PbCd₅Se₄Te₂ (P3m1, trigonal); r²SCAN; D_calc: 5.689 g/cm3; mean nearest-neighbour (NN) spacing: 2.726 angstrom; lattice parameter a: 4.472 angstrom; unit-cell edge length c: 22.59 angstrom; mean bond length between the Pb site and its 4 nearest neighbours: 2.954 angstrom
Al₂CuPt₃Y₂ (P3m1, trigonal); PET-OMat-S (machine-learned potential) (remark: without LO-TO splitting); maximum zone-center phonon frequency (no LO-TO splitting): 299 cm^-1
WC-type NbN (P-6m2); r²SCAN; average volume per atom: 10.9 Å3/atom; vs experiment: volume 10.44 Å³/atom (diffraction)
Al₂BP₃ (I4̄m2, tetragonal), +6.75% shear strain between [001] and [110]; PBEsol; lowest q = 0 optical phonon frequency ν_opt (minus sign if imaginary): 117.6 cm^-1; directionally averaged lattice thermal conductivity κL at 300 K: 37.17 W m⁻¹ K⁻¹; basal-plane (⊥ c) lattice thermal conductivity at T = 300 K: 39.87 W m⁻¹ K⁻¹; average lattice thermal conductivity of the isotopically pure crystal at 300 K: 37.44 W m⁻¹ K⁻¹
defect chalcopyrite Ga₂MnSe₄; vdW-DF2; average volume per atom: 27.6 Å3/atom; vs experiment: volume 24.76 Å³/atom (diffraction)
Hg2SeS (C2/m); r²SCAN; mean bond length between the Hg site and its 6 nearest neighbours: 2.971 angstrom
SrO₂ (C2/c, monoclinic), at 10 GPa; SCAN+rVV10; calculated smallest valence-to-conduction band gap at the same k-point: 3.392 eV
MgYPdAu (F-43m); sX-LDA; calculated Eg: 0.00 eV
GaY₃O₆ (R3, rhombohedral); PBEsol; average volume per atom: 12.9 Å3/atom
Ta₂CaBa₃O₉ (P3̄m1, trigonal); MACE-MPA-0 (machine-learned potential); average volume per atom: 15.2 Å3/atom
Al₂CuAgS₄ (I4̄2m, tetragonal); r²SCAN; heat of formation: -0.92 eV/atom
N (P6₃/mmc, hexagonal); HSE06+BSE; binding energy of the lowest zero-momentum exciton: 6.218 eV; first bright exciton energy EX: 7.447 eV; real part of the complex refractive index at 589 nm with excitonic effects: 1.392; vs experiment: N2 (solid): refractive index 1.22 (4 K)
Rh₂SrAs₂ (P3₂21, trigonal); PET-MAD-S 1.6 (machine-learned potential); heat of formation: -0.88 eV/atom
SnK₂BaS₂Se₂ (C2, monoclinic); PBEsol; conduction-band effective mass: 0.34 mₑ
LaAg4In2 (I4/mmm); r²SCAN+SOC; average volume per atom: 21.3 Å3/atom
rhombohedral NbKO₃, +1% biaxial strain in the (11-20) plane; PBEsol (remark: without LO-TO splitting); maximum zone-center phonon frequency (no LO-TO splitting): 578 cm^-1; vs experiment: unstrained NbKO3 (R3m): highest zone-centre phonon 600 cm⁻¹ (A1(TO) frequency)